DFT results

According to DFT-PBE, the (100) Na₂LiTe₃ surface (Cmcm) (film 21.1 angstroms in thickness) has a vacuum work function of 3.72 eV.

At the DFT-PBEsol level, the (112̄0) rhombohedral elemental antimony surface (R3̄m) (film 19.5 angstroms in thickness) shows a vacuum work function of 4.41 eV. Experimentally, Sb (R-3m) has a work function of 4.55 eV (polycrystal, preferred literature value).

According to r²SCAN+SOC, the (111) Cu3Au-type TiPt₃ surface (film 13.5 angstroms in thickness) has a vacuum work function of 5.30 eV. When the (111) surface of TiPt3 (Pm-3m) is measured, the work function is 5.02 eV (single crystal, (111) face, ultraviolet photoelectron spectroscopy).

At the rev-vdW-DF2 level, the (100) K₃PtO₂ surface (P4₂/mnm) (film 12.5 angstroms in thickness) shows a vacuum work function of 2.90 eV.

According to DFT (LDA), a (101)-oriented film of titanium diantimonide (t ≈ 11 Å, outermost Sb atoms replaced with Sn) has a vacuum work function of 4.29 eV.

At the DFT-PBEsol level, the (11-20) surface of δ-WN (P-6m2) (7.1 Å film) shows a vacuum work function of 4.60 eV. In the lab, WN (phase not stated) shows a work function of 5 eV.

According to r²SCAN+rVV10, the (010) Co₃NiSi₂ surface (P2₁/m) (film 5.5 angstroms in thickness) has a vacuum work function of 5.02 eV.

According to DFT (LDA), a nanosheet of HfZrSe₃Te (Pm) (1 monolayer) has a vacuum work function of 5.13 eV.

At the DFT (LDA) level, the (100) titanium monosilicide surface (Cmmm) (film 5.5 angstroms in thickness) shows a vacuum work function of 4.18 eV.

According to SCAN, the (100) surface of TaV (Cmmm) (9.6 Å film) has a vacuum work function of 3.75 eV.

At the DFT-PBEsol level, the (100) WMoSi₄ surface (C2/m) (film 15.7 angstroms in thickness) shows a vacuum work function of 4.52 eV.

According to PBE+D3(BJ), a sheet of CuSnO2 (P4mm) (3 layers) (remark: doubtful) has a vacuum work function of 5.17 eV.

According to DFT-PBEsol, the (111) L12 AlFe₃ surface (Pm3̄m) (film 6.2 angstroms in thickness) has a vacuum work function of 4.96 eV.

According to SCAN, the (001) metallic lithium surface (Fm3̄m) (film 15.1 angstroms in thickness) has a vacuum work function of 3.12 eV. When Li (bcc, Im-3m) is measured, the work function is 2.9 eV (polycrystal, field emission).

According to BLYP+U, the (101) copper(II) oxide surface (P4₂/mmc) (film 5.0 angstroms in thickness) has a vacuum work function of 5.76 eV. Measurements on CuO (C2/c) find a work function of 5.34 eV (photoelectric threshold of semiconductor, surface possibly not fully clean).

According to DFT-r2SCAN, the (101) PdPb₂ surface (I4/mcm) (film 8.9 angstroms in thickness) has a vacuum work function of 3.99 eV.